Simulation summary

Compound; Symmetry; experiment; Method; Volume [Å3/atom]
ScHfZr14; Amm2; -; DFT (r2SCAN); 23.3
Sr3Mg2P4 (strontium magnesium phosphide); C2/m; -; DFT (r2SCAN); 24.5
CaPdAl; P-62m; -; DFT (r2SCAN); 20.1
KTl2RuBr8 (potassium thallium ruthenium bromide); P2/m; -; r2SCAN+rVV10; 30.6
CrFeAs (chromium iron arsenide); P-62m; -; DFT (r2SCAN); 14.5
K2CdBe2S4 (potassium cadmium beryllium sulfide); C2/m; -; DFT (r2SCAN); 20.9
AgAu5Al2 intermetallic; Immm; -; DFT (r2SCAN); 17.2
Rb4CdPu3O12 (rubidium cadmium plutonium oxide); Im-3m; -; r2SCAN+U; 15.8
ordered CoSb0.5P0.5; Pmmn; -; DFT (r2SCAN); 14.0
BaGa12Ge4 (barium gallium germanide); Im-3; -; DFT (r2SCAN); 21.1
ZrTi4Ir intermetallic; C2/m; -; DFT (r2SCAN); 17.3
C5H3NO5; C2/c; -; r2SCAN+rVV10; 10.4
La4N2Te3; Pnma; -; r2SCAN+rVV10; 28.6
Sr2Pd4GeSb3; P-4m2; -; DFT (r2SCAN); 22.5
Mg3Cu2Al intermetallic; Fd-3m; -; DFT (r2SCAN); 16.6
HfTi2Zn3; P4/mmm; -; DFT (r2SCAN); 16.0
Y3Rh4In intermetallic; R-3m; -; DFT (r2SCAN); 19.0
Ca2Mg17; R-3m; -; DFT (r2SCAN); 25.0
C6H6O3; P-1; volume = 9.52 Å³/atom (296 K, diffraction); r2SCAN+rVV10; 8.7
Pr6Fe13Hg intermetallic; I4/mcm; -; DFT (r2SCAN); 19.6
Si3Cl8; F-43c; -; r2SCAN+rVV10; 27.8
SrPdCuAs2 (strontium palladium copper arsenide); I-4m2; -; DFT (r2SCAN); 19.3
Ti3Mo13 intermetallic; Amm2; -; DFT (r2SCAN); 15.6
Hf2Fe2RhIrAl2; P-4m2; -; DFT (r2SCAN); 14.4
CsTiSnBr6 (cesium titanium tin bromide); C2; -; r2SCAN+U+rVV10; 37.7
V4CrGa intermetallic; C2/m; -; DFT (r2SCAN); 13.5
Pd6Bi2P; Fm-3m; -; DFT (r2SCAN); 17.8
Sn3As2P; I4/mmm; -; DFT (r2SCAN); 23.0
Nb2Co2Au; P4/mbm; -; DFT (r2SCAN); 14.8
MnIn3Br5; I4/mcm; -; r2SCAN+U+rVV10; 30.5
Rb2UOCl5; I4mm; -; r2SCAN+U; 30.3
SrZnAs2 (strontium zinc arsenide); I4/mmm; -; DFT (r2SCAN); 22.8